DFT results

Crystal	Symmetry	System	Theory	Remark	Result	expt.
intermetallic Ca3Ag8	Im-3m	-	MACE-MPA-0 (machine-learned potential)	-	E_f -0.23 eV atom⁻¹	-
HgZn2S3 (mercury zinc sulfide)	P3m1	-	PET-MAD-S 1.6 (machine-learned potential)	-	lowest zone-center optical phonon frequency (negative if imaginary) 17.63 cm⁻¹	-
MgZnTe2	P-4m2	-	PBE+D3(BJ)	-	electron effective mass 0.13 m₀	-
platinum diphosphide (PtP2)	Pa-3	in the PtAs2 lattice	PBEsol	-	compression modulus 85 GPa	-
GaAlNP	P3m1	+1.6% biaxial strain in the (0001) plane	SevenNet-l3i5 (machine-learned potential)	-	mean atomic volume 15.8 Å³ per atom	-
AgCrMn3O8	C2/m	-	r2SCAN	-	computed E_gap 0.73 eV	-
Hg2TiMnO6 (mercury titanium manganese oxide)	P4/mmm	-	SevenNet-l3i5 (machine-learned potential)	without LO-TO splitting	ω_max(Γ) 634 cm⁻¹	-
antiperovskite La3InN	Pm-3m	-	PBEsol	-	D(E) averaged from about 0.2 eV below to about 0.2 eV above E_F 0.521 states/eV per atom	-
NiS	Fm-3m	-	PBE	-	mean atomic volume 13.3 Å³ per atom	NiS (R3m): volume 13.96 Å³/atom (diffraction)
YGa3N4	Pc	-	PBE	-	electron effective mass 0.21 m₀	-
CsCdBr3	P63/mmc	+2% uniaxial strain along [11-20], other dimensions held	PBE	-	⟨d_NN⟩ 3.046 Å; shortest Cd–neighbor distance in the first coordination shell 2.814 Å; maximum distance from Cd to its first-shell neighbors 2.822 Å	-
CoNiSi4 (cobalt nickel silicide)	C2/m	(001)-plane biaxial strain: +3%	SevenNet-l3i5 (machine-learned potential)	-	energy difference ΔE with respect to the unstrained lattice 10.50 meV per atom; average in-plane normal stress (+ tensile, − compressive) 4.331 GPa	-